Simulation summary

Q: What does rev-vdW-DF2 give for 1T-titanium disulfide?
A: The volume per atom is 19 Å^3/atom.
In the lab, it shows a volume of 19.14 Å³/atom (diffraction).

Task: estimate the GGA-PBEsol result for tetragonal Mn$_{6}$AgZnCN (space group P4mm, No. 99) (1 + 1 superlattice).
Answer: volume per atom 11 Å^3/atom

Q: What does GGA-PBE give for CuAu-I-type Ga$_{2}$SbAs (1 + 1 superlattice)?
A: The volume per atom is 27 Å^3/atom.

Q: What does GGA-PBEsol give for orthorhombic YTaSi$_{2}$ (space group Pmc2$_{1}$, No. 26)?
A: The volume per atom is 17 Å^3/atom.